4H-Ag: calculated and measured properties

Lattice constant a: measured: 2.886 Å (diffraction) | calculated: LDA 2.831 Å; GGA-PBE 2.919 Å; r²SCAN 2.906 Å; GGA-PBEsol 2.871 Å
Volume: measured: 18.04 Å³/atom (diffraction) | calculated: WC 16.76 Å³/atom; r²SCAN 17.31 Å³/atom; r2SCAN+D3(BJ) 16.89 Å³/atom; PET-OMAD-S (machine-learned potential) 16.62 Å³/atom; vdW-DF 18.78 Å³/atom; GGA-PBEsol 16.67 Å³/atom; HSE 17.75 Å³/atom; GGA-PBE 17.84 Å³/atom; BEEF-vdW 18.59 Å³/atom; vdW-DF-cx 17.01 Å³/atom; PW91 17.95 Å³/atom; LDA 16.07 Å³/atom; mBEEF 17.49 Å³/atom; EAM (force field) 17.1 Å³/atom
Lattice constant c: measured: 10 Å (diffraction); 10.11 Å (4H) | calculated: GGA-PBEsol 9.341 Å; r²SCAN 9.483 Å; LDA 9.248 Å; GGA-PBE 9.669 Å